DFT results

Ir2O3 in R-3c; HSE06; theoretical min. direct gap: 2.77 eV
Ca5Al6O14 in Cmc21; HSE06; theoretical min. direct gap: 6.00 eV
BiInS3 in P21/m; HSE06; theoretical min. direct gap: 1.81 eV; theoretical band gap with SOC: 1.09 eV [expt.: BiInS3 (Pnma): band gap = 1.3 eV (film, 500 nm, optical absorption)]
R-Nb2O5; HSE06; theoretical min. direct gap: 4.54 eV; mass density: 4.53 g/cc; decomposition energy (negative if stable): -74 meV atom⁻¹ [expt.: Nb2O5 (orthorhombic, Pbam): band gap = 3.5 eV; Nb2O5 (phase not stated): density = 4.47 g/cm³ (theoretical (fully dense))]
Sn3Ti2O10 in P21; HSE06; theoretical min. direct gap: 3.49 eV; mass density: 5.95 g/cc; decomposition energy (negative if stable): 30 meV atom⁻¹
Hg2ZnTe3 in Cc; HSE06; theoretical min. direct gap: 0.66 eV
La2PbBr2 in R-3m; HSE06; theoretical min. direct gap: 0.83 eV; theoretical band gap with SOC: 0.19 eV
TaZrN3 in Pnma; r²SCAN; theoretical min. direct gap: 0.17 eV; theoretical band gap with SOC: 0.18 eV